formula	symmetry	case	method	remark	computed band-gap energy [eV]	experiment
ordered Ge0.75Sn0.25	#156	-	LAK	-	0.0	-
HfSSe	#160	-	PBE+D3(BJ)	doubtful: the gap is so narrow that the bands may be crossed or inverted	0.1	-
KScTi2O6	Fm-3m	-	GW (G0W0 from PBE)	-	2.4	-
Ga5Al3S8	P3m1	-	LDA	-	1.1	-
HfO2Pb	#160	-	PBE	-	0.0	-
wolframite nickel tungstate	-	under uniaxial strain of +2% in the [100] direction	B3LYP	not the ground state	3.5	NiWO4 (P2/c): optical gap = 3.0 eV (from a Tauc plot that assumes an indirect gap, at room temperature, by optical absorption, on a platelet of compacted powder)
ordered RuGe0.25Si0.75	#146	-	GW (G0W0 from PBEsol)	doubtful: the step to a band edge, which was taken from another method's bands, may not hold here	0.3	-
Lu2O9Si3	#193	-	HSE06@PBE	-	6.4	-
scandium niobate	#115	-	GW (G0W0 from LDA)	-	3.1	ScNbO4 (monoclinic wolframite-type, P2/c): band gap = 4.8 eV (powder, UV-vis diffuse reflectance)
AsCePd	#194	-	HSE03	-	0.0	-
antifluorite Mg2Sn	Fm-3m	-	MS2	-	0.0	band gap = 0.36 eV
GePb5Si2	#8	-	LAK	-	0.0	-
Pd3As	I-4	-	PBEsol	-	0.0	-
zirconia	#137	-	LDA	-	4.0	band gap = 5.8 eV (tetragonal)
ordered GaP0.5As0.5	#156	[11-20]–[1-100] shear strain: +3%	GW (G0W0 from PBEsol)	-	1.4	unstrained GaP0.5As0.5 (alloy, F-43m): band gap = 2.0 eV (300 K)
Hf3ZrS6Se2	Pm	-	r2SCAN+rVV10	-	0.9	-
ordered CaS0.5Se0.5	#156	lattice fixed to that of Cd2SSe	HSE06@PBE	-	4.6	-
Ge7Ir3	#229	under uniaxial strain of +1% in the [001] direction	r2SCAN	-	0.0	unstrained Ge7Ir3 (Im-3m): band gap = 0 eV (a metal, no gap)
ordered Sn0.25Ge0.5Si0.25O2	#47	-	r2SCAN	-	2.6	-
ordered ZnS0.25Se0.75	#156	-	PBE0@PBE	-	3.2	-
GaAlSb2	P-4m2	-	PBE0	doubtful: the step to a band edge, which was taken from another method's bands, may not hold here	1.5	-
δ-niobium nitride	-	at 3 gigapascals	r2SCAN	-	0.0	NbN (δ, cubic, Fm-3m) at ambient pressure: band gap = 0 eV (a metal, no gap)
boron antimonide	-	2D sheet	PBE	-	0.3	-
ordered W0.5Mo0.5PBr	#187	at 2 gigapascals	PBEsol	-	0.0	-